Computed values

* MoH (P42/mmc): SevenNet-l3i5 (machine-learned potential) (remark: doubtful: it relaxed to a cell whose proportions differ from the given one's by over 8%) ΔEf 0.33 eV/atom
* Cd2HgS2Te (P3m1): Stillinger-Weber (force field) V/N 27.5 Å³ per atom
* FeZnO2 (P4mm): HSE03 computed bandgap 0.00 eV
* GeSi5 (P31m): PET-OMat-S (machine-learned potential) ΔEf 0.02 eV/atom
* BaAl2HfO6 (P4/mmm): HSE06@PBE computed bandgap 3.84 eV
* wurtzite InN (P63mc), -1.5% biaxial strain in the (0001) plane: GFN1-xTB (tight binding) strain energy Es 3.313 meV per atom, direction-averaged in-plane stress σip (positive for tension) -2.052 GPa
* InSbSe2Te (R3m): r2SCAN+D3(BJ) bulk modulus K 35 GPa
* Pt3Ag (Cmmm), -1.5% strain along the [001] axis, no transverse cell relaxation: EAM (force field) strain energy Es 4.200 meV per atom, uniaxial normal stress (compression negative) -6.111 GPa
* nickel monosilicide (NiSi) (Pmmn), -1.2% uniaxial deformation along [010]: MACE-MPA-0 (machine-learned potential) (remark: doubtful: it relaxed to a cell whose proportions differ from the given one's by over 8%) strain energy Es 0.499 meV per atom, uniaxial normal stress (compression negative) -1.138 GPa
* Ti2CoCu (P4/mmm): PET-OMat-S (machine-learned potential) bulk modulus K 141 GPa
* TaNbCo4 (P-3m1): MACE-MPA-0 (machine-learned potential) V/N 12.8 Å³ per atom
* Fe5Rh4Co (P4/m): AM05 total magnetic moment per atom 2.13 Bohr magnetons per atom
* Sc2InGaY2N6 (C2): PBE computed smallest direct gap 1.508 eV
* CaCdSi2O6 (C2/c): LDA direction-averaged hole mass mh (harmonic mean) 2.254 mₑ, Voigt–Reuss–Hill shear modulus 46.07 GPa, polycrystalline Young's modulus (Hill) 122.1 GPa, Hill-averaged Poisson ratio 0.325, isotropic aggregate VP 6.436 km s⁻¹
* GeSi3 (P-4m2), under biaxial strain of +3% in the (100) plane, other dimensions fixed: MACE-MPA-0 (machine-learned potential) (remark: without LO-TO splitting) top zone-centre optical mode 373 cm^-1 [experimental value: Si0.75Ge0.25 (diamond-type random alloy, Fd-3m): highest zone-centre phonon = 502 cm⁻¹ (film, 300 K, Raman scattering)]
* MoMnNi2 (P4/mmm): r2SCAN (remark: not the ground state; doubtful) mean Fermi speed 3.951 10⁵ m/s
* Hf2Ti3NbN6 (Cm): PBEsol ρ_calc 9.135 g cm⁻³, mean nearest-neighbour distance 2.127 angstrom, cell parameter a 13.44 angstrom, unit cell dimension b 3.068 angstrom, c-axis lattice parameter 6.144 angstrom, angle β between the conventional lattice vectors a and c 103.5 deg
* NiCuSn2 (Pmma): LAK mean density of states in a window of roughly ±0.2 eV centred on EF 0.393 states/eV per atom
* CuZr (Cm): EAM (force field) (remark: doubtful: it relaxed to a cell whose proportions differ from the given one's by over 8%) V/N 18.2 Å³ per atom
* Cd2Zn2S3Se (R3m), -1.5% uniaxial deformation along [0001]: Stillinger-Weber (force field) strain energy Es 1.722 meV per atom, uniaxial normal stress (compression negative) -1.609 GPa
* Zr2SiN4 (I-42d): PET-OMAD-S+D3(BJ) (machine-learned potential) Voigt–Reuss–Hill shear modulus 80.44 GPa, polycrystalline Young's modulus (Hill) 210.9 GPa, elastic stiffness c11 270.0 GPa, elastic stiffness c12 143.0 GPa, elastic stiffness c13 131.4 GPa, elastic stiffness c33 323.2 GPa
* W2SeTe3 (P-6m2), ordered, space group P3m1, 15% unlike pairs: optB88-vdW electron band mass 0.46 mₑ
* Mo2SeTe3 (P3m1): LDA (remark: doubtful: it includes the strain energy of another functional's geometry) ΔEf -0.34 eV/atom
* TiAgPt2 (P4/mmm): EAM (force field) (remark: without LO-TO splitting) top zone-centre optical mode 252 cm^-1
* RhPtCu2 (P4/mmm), on the lattice of RhPtAl2: PBE mean density of states in a window of roughly ±0.2 eV centred on EF 1.447 states/eV per atom, mean Fermi speed 2.462 10⁵ m/s, spin polarization near EF -24.02 %, largest local spin magnetic moment μ_spin 0.471 μ_B
* rhombohedral nickel subselenide, under biaxial strain of -1.5% in the (0001) plane, other dimensions fixed: PBEsol computed bandgap 0.00 eV
* sodium ferrate(VI) (Na2FeO4) (Cmcm), under biaxial strain of -2.4% in the (001) plane, other dimensions fixed: HSE06 computed bandgap 2.85 eV
* aluminium triiodide (AlI3), freestanding sheet: PBE lowest zone-centre optic mode frequency (negative when imaginary) 46.64 cm^-1
* FeGaO3 (R32): PBEsol0 computed smallest direct gap 4.557 eV, largest local spin magnetic moment μ_spin 3.928 μ_B [experimental value: FeGaO3 (Pna21): ordered moment = 3.9 μB (for Fe, Fe1 site); FeGaO3 (rhombohedral, R3c): band gap = 2.26 eV (film, nanostructure, UV-vis absorption)]
* BiTaS4 (P-6m2): PET-OMAD-S (machine-learned potential) (remark: doubtful: it includes the strain energy of another functional's geometry) ΔEf -0.43 eV/atom
* Hg2SeTe (R3m): PBE+D4 lowest zone-centre optic mode frequency (negative when imaginary) 14.65 cm^-1
* Pt3Hg3Mg2 (Pm): PBE average distance from the Mg site to its first coordination shell 2.771 angstrom